DFT results

InAl2N3 (I-4m2), at 10 GPa
functional: r2SCAN
volume: 11.4 Å³/atom

Ca2AlGaTa2O10 (C2, no. 5)
functional: MACE-MPA-0 (machine-learned potential)
remark: doubtful: the cell and its end members may not have kept one structure
energy of mixing from CaAlTaO5 and CaGaTaO5 in the C2/c structure: 0.183 meV/atom

2H-YCuO2 (P63/mmc, no. 194), under 10 GPa pressure
functional: GLLB-SC
theoretical smallest direct gap: 5.139 eV

Ta3In (P4/mmm, no. 123), -2.4% biaxial strain parallel to (100)
functional: HISS+SOC
theoretical band gap: 0.00 eV

YbIn2Sb2 (P-3m1, no. 164), lattice parameters set to YbCd2Sb2 values
functional: MACE-MPA-0 (machine-learned potential)
lowest optical phonon at the zone centre (negative if imaginary): 48.26 cm⁻¹

MgYPt2 (Fm-3m, no. 225)
functional: r2SCAN
elastic constant C44: 27.41 GPa
Poisson's ratio (Hill average): 0.414
longitudinal speed of sound in a polycrystal: 3.639 km/s
transverse speed of sound in a polycrystal: 1.396 km/s
elastic Debye temperature: 177.6 K

K2LiScI2Br4 (I4/m), -1.5% biaxial strain in the (110) plane
functional: r2SCAN
energy relative to the unstrained cell: 1.606 meV/atom
mean in-plane stress, positive in tension: -0.548 GPa

Y4RuCo (I422, no. 97), lattice parameters set to Sc4RuCo values
functional: r2SCAN
lowest optical phonon at the zone centre (negative if imaginary): 80.79 cm⁻¹

NiCr2SnO6 (R3, no. 146)
functional: PBEsol+DMFT
largest lasting moment of a d shell in the paramagnet: 2.932 μB
largest instantaneous moment of a d shell: 3.065 μB

Ba3Lu4O9 (R3, no. 146), uniaxial strain ε = +0.75% along [1-100]
functional: PET-OMat-S (machine-learned potential)
energy relative to the unstrained cell: 0.494 meV/atom
uniaxial stress, positive in tension: 1.273 GPa

LaPtGe2Sn (I4mm, no. 107)
functional: PBEsol
remark: without LO-TO splitting
top optical phonon: 230 cm-1

Zn3Si (Pmm2)
functional: mBEEF
remark: doubtful: it includes the strain energy of another functional's geometry
energy of formation: 0.30 eV/atom

SrZn2F6 (P-31m), +2% uniaxial strain along [1-100], other dimensions held
functional: r2SCAN+D3(BJ)-ATM
theoretical smallest direct gap: 5.526 eV

Hf2Ta3MoC6 (P-3m1, no. 164)
functional: PBEsol
bulk modulus: 313 GPa

Nb3N2 (R-3c, no. 167)
functional: vdW-DF3-opt2
density of states within about 0.2 eV of the Fermi level: 0.522 states/eV per atom

TiPb2S3Se3 (P3m1)
functional: HSE06+D3(BJ)
remark: doubtful: it includes the strain energy of another functional's geometry
energy of formation: -0.44 eV/atom

AgCu (Pm-3m, no. 221), lattice parameters set to PdCu values
functional: PBEsol+SOC
density of states within about 0.2 eV of the Fermi level: 0.270 states/eV per atom
mean Fermi velocity: 12.92 10⁵ m/s

GaAlS3 (Cc, no. 9)
functional: GW (G0W0 from r2SCAN)
theoretical band gap: 3.98 eV

Sc2Cd (Cmcm, no. 63)
functional: vdW-DF-cx
energy of formation: -0.26 eV/atom

Ga2Al2BSb5 (R3m)
functional: optB88-vdW
density of states within about 0.2 eV of the Fermi level: 0.033 states/eV per atom

MgCd2Zn2S5 (R3m, no. 160)
functional: PBEsol
bulk modulus: 65 GPa

PbCl4 (C2/c), at 4.5 GPa
functional: MACE-MPA-0+D3(BJ) (machine-learned potential)
lowest optical phonon at the zone centre (negative if imaginary): 46.74 cm⁻¹

CuZnBi (Cmcm, no. 63)
functional: optPBE-vdW
volume: 21.2 Å³/atom

K2H2Te (C2/c, no. 15)
functional: PBEsol+SOC
energy of formation: -0.60 eV/atom

CrAu5 (P2/m, no. 10)
functional: PBEsol
remark: not the ground state; doubtful: it relaxed to a cell whose proportions differ from the given one's by over 8%
net moment: 0.70 μB/atom

hcp In
functional: r2SCAN
volume: 26.5 Å³/atom
experiment: In (I4/mmm): volume = 26.02 Å³/atom (diffraction)

MgLa2HfO6 (C2/m)
functional: r2SCAN
static permittivity: 32.6

HfNbCAl (P63mc, no. 186)
functional: MACE-MPA-0 (machine-learned potential)
energy of formation: -0.63 eV/atom

CaTiTeO6 (P312)
functional: HSE06
theoretical smallest direct gap: 4.567 eV

Ba3SrGa4Si4 (P-6m2, no. 187), [0001] axis strained by -2.25%, remaining dimensions unchanged
functional: PET-MAD-S 1.6 (machine-learned potential)
energy relative to the unstrained cell: 3.952 meV/atom
uniaxial stress, positive in tension: -2.227 GPa

Cu2CdSiSeTe3 (Cm, no. 8), uniaxial strain ε = -1% along [100]
functional: r2SCAN
energy relative to the unstrained cell: 0.553 meV/atom
uniaxial stress, positive in tension: -0.666 GPa

Nb2ZnC (P63/mmc, no. 194), -1% biaxial strain parallel to (10-10)
functional: r2SCAN
density of states within about 0.2 eV of the Fermi level: 0.332 states/eV per atom
energy relative to the unstrained cell: 2.708 meV/atom
mean in-plane stress, positive in tension: -3.070 GPa